Calculated properties

- Ti4WRu (space group P4/mmm): MACE-MPA-0 (machine-learned potential) atomic volume 15.8 A^3/atom
- dititanium carbide (Ti2C) (space group P-3m1): PBEsol atomic volume 12.9 A^3/atom
- Ti4NbCo (space group P4/mmm): HSE06 (remark: doubtful) atomic volume 16.2 A^3/atom
- VPd (space group Pmma), -0.75% uniaxial strain along [100]: AM05 atomic volume 13.5 A^3/atom
- zirconium disulfide (ZrS2) (space group P63mc), +1% uniaxial strain along [11-20]: rVV10 atomic volume 23.5 A^3/atom
- Ba2SrSnO (space group P4/mmm): HSE06 atomic volume 30.9 A^3/atom
- AuZn (space group P-6m2): r2SCAN atomic volume 18.3 A^3/atom [measured: AuZn (Pm-3m): volume 16.23 Å³/atom (diffraction)]
- Mg3Ta2O8 (space group R-3m): PBEsol atomic volume 12.0 A^3/atom